DFT results

trigonal Ga₂PI (P3m1) was studied in LDA, where its computed band gap equals 0.4 eV.
Within PBE, TaP (P63/mmc) (at 5 GPa) is found to have a lowest optical-branch frequency at the BZ center (negative for an imaginary mode) of 148.3 cm^-1.
Within PBE, CdHg2Te3 (C2) (+3% uniaxial strain along [100]) is found to have a lowest optical-branch frequency at the BZ center (negative for an imaginary mode) of 17.83 cm^-1.
Within HSE06, BaMnS3 (P63/mmc) is found to have a net magnetization of 0.6 Bohr magnetons per atom.
tetragonal Bi₂OSeCl₂ (P4̄m2) was studied in SevenNet-l3i5 (machine-learned potential) (remark: without LO-TO splitting), where its highest phonon wavenumber at q = 0 (without LO–TO splitting) equals 250 cm^-1.
Magnéli phase V₅O₉ (+2.4% biaxial strain parallel to (001), zero out-of-plane strain) was studied in PBEsol, where its net magnetization equals 0.5 Bohr magnetons per atom.
Sb (P63/mmc) was studied in r2SCAN+D4 (remark: doubtful), where its DOS near EF (about ±0.4 eV) equals 0.449 states/eV per atom and its energy difference ΔE with respect to the Pm3̄m phase equals 127.1 meV per atom.
Experimentally, Mg2Pb (Fm-3m) has a melting point of 823 K (by thermal analysis). Within r2SCAN, Mg2Pb (Fm-3m) is found to have a melting point of 887.9 K.
When unstrained CsCdCl3 (P63/mmc) is measured, the density is 3.96 g/cm³ (single crystal, measured density). Within PBE, cubic CsCdCl3 (Pm-3m) (-3% biaxial strain in the (001) plane) is found to have a D_calc of 4.015 g/cm^3, a ⟨dNN⟩ of 2.825 Å, a shortest Cl–X distance (X in the first shell) of 2.583 Å, a longest Cl bond length in the first coordination shell of 2.726 Å and a lattice strain Δd/d0 of the (001) planes of 2.402 %.
tetragonal SnBaCs₂I₆ (P4/m) was studied in PET-OMat-S (machine-learned potential), where its lowest optical-branch frequency at the BZ center (negative for an imaginary mode) equals -68.87 cm^-1.
Within revTPSS, RbPbI2Br (Pmmm) is found to have a cell volume per atom of 45 Å³/atom.
Within PBE, AuNi3Ag2Sn2 (Pmm2) is found to have a formation enthalpy of 0.0 eV/atom.